DFT results

formula & space group & expt. & functional & remark & volume [Å³ per atom] \\
\hline
Se₄SnTi & P2/m & - & DFT (LDA) & - & 23 \\
AgCoCu & P3m1 & - & EAM (force field) & not the ground state & 14 \\
CSi & P6̄m2 & CSi (R3m): volume 10.33 Å³/atom (diffraction) & rev-vdW-DF2 & - & 14 \\
LaSe₂Y & P4/mmm & - & vdW-DF & - & 28 \\
ordered Sc₀.₂₅In₀.₂₅Al₀.₁₂₅Ga₀.₃₇₅N & C2/m & - & PET-MAD-S 1.6 (machine-learned potential) & - & 10 \\
ordered ZnS₀.₈Se₀.₂ & R3m & - & DFT-PBE & - & 21 \\
BaBi₅SbSr & P4/mmm & - & MACE-MPA-0 (machine-learned potential) & - & 33 \\
Al₂GeO₇Si & Cm & - & DFT-PBEsol & - & 10 \\
rock-salt FNa & Fm3̄m & volume 12.44 Å³/atom (303 K, diffraction) & DFT-r2SCAN & - & 12 \\
CdMoO₆Te & P4̄2₁m & volume 14.07 Å³/atom (293 K, diffraction) & rev-vdW-DF2 & - & 14 \\
CaHfRb₂Se₄ & C2/m & - & PET-MAD-S 1.6 (machine-learned potential) & - & 29 \\
Nb₂O₅ & Pmmn & Nb2O5 (C2/c): volume 11.91 Å³/atom (diffraction) & PET-MAD-S 1.6 (machine-learned potential) & - & 14 \\